DFT results

Y3Zr [Pmm2]
functional: r2SCAN
electron-phonon coupling constant λ: 0.683
electrons' mean free path at 300 K: 1.982 nm

Ag2CuSn [P4/mmm]
functional: PBEsol
elastic Debye temperature: 225.8 K

InGa5ScN7 [R3m]
functional: HSE06
computed smallest direct gap: 2.202 eV
hole mass (harmonic mean over directions): 0.723 m_e

MgSc2Se4 [R-3m]
functional: HSE06+D3
density: 3.679 g/cm³
mean distance to the nearest neighbour: 2.541 Å
lattice constant a: 4.139 Å
lattice constant c: 39.26 Å
mean distance from the Sc site to its 4 nearest neighbours: 2.564 Å

CSe2 [Cmce], at 6 GPa
functional: r2SCAN+D3(BJ)
remark: doubtful: two programs disagree under rVV10
lowest optical phonon at the zone centre (negative if imaginary): 61.31 cm⁻¹

TiSSe [P-3m1]
functional: vdW-DF3-opt2
density of states within about 0.2 eV of the Fermi level: 0.251 states/eV per atom

Sc2AgSn [Fm-3m]
functional: PET-OMat-S (machine-learned potential)
shear modulus (Hill average): 21.81 GPa
Young's modulus (Hill average): 59.65 GPa
elastic constant C11: 80.91 GPa
elastic constant C12: 71.87 GPa
elastic constant C44: 53.00 GPa
Poisson's ratio (Hill average): 0.367

Ga2AlP3 [I-4m2], +2% biaxial strain in the (001) plane
functional: HSE06
computed smallest direct gap: 2.222 eV

La3Zn2Ga [P4/mmm], +1.5% biaxial strain in the (100) plane
functional: r2SCAN
remark: without LO-TO splitting
highest zone-center phonon: 116 cm-1

ordered Mg0.4Cd0.6S0.8Se0.2 [Imm2]
functional: r2SCAN
volume: 24.9 Å³/atom

AlBSb2 [P-4m2]
functional: r2SCAN+D3(BJ)-ATM
volume: 23.2 Å³/atom

PdCu2Ga [P4/mmm]
functional: r2SCAN
remark: doubtful
lattice constant c: 3.825 Å

Ba2CuSe3 [Immm]
functional: MACE-MPA-0 (machine-learned potential)
remark: without LO-TO splitting
highest zone-center phonon: 210 cm-1

BaMnO2 [Cmcm]
functional: HSE06
magnetic moment: 0.97 μB/atom

EuZn2GaSi [I4mm]
functional: PBEsol
volume: 17.9 Å³/atom

SnO2 [Ibam]
functional: PET-OMAD-S (machine-learned potential)
volume: 17.0 Å³/atom
experiment: SnO2 (P42/mnm): volume 11.92 Å³/atom (diffraction)

TiV2C2 [Immm]
functional: r2SCAN+D3(BJ)
density of states within about 0.2 eV of the Fermi level: 0.374 states/eV per atom
Drude plasma energy (mean over directions): 3.703 eV
resistivity times mean free path, ρλ (mean over directions): 15.33 10⁻¹⁶ Ω m²

ZrSc [Pbcm], 2 + 2 superlattice
functional: PBEsol
electron-phonon coupling constant λ: 0.639
electrons' mean free path at 300 K: 1.787 nm

Ca2LaAlO [P4/mmm]
functional: TM
computed band gap: 0.00 eV

FrNiH [Cmcm]
functional: HSE06
bulk modulus: 18 GPa

LuRu3B [Pm-3m]
functional: LDA
volume: 13.8 Å³/atom

Cs5AgCl4 [I4/mmm], +1.6% uniaxial strain along [001], other dimensions held
functional: PBEsol
lowest optical phonon at the zone centre (negative if imaginary): 16.34 cm⁻¹

ordered Ta0.5Nb1.5Mn [Fmm2]
functional: MACE-MPA-0 (machine-learned potential)
volume: 16.2 Å³/atom

Nb3Sb [Pm-3n], at 8 GPa
functional: PBEsol
longitudinal speed of sound in a polycrystal: 6.107 km/s
transverse speed of sound in a polycrystal: 3.269 km/s
elastic Debye temperature: 420.8 K
experiment: Nb3Sb (Pm-3n) at ambient pressure: Debye temperature 345 K (by calorimetry)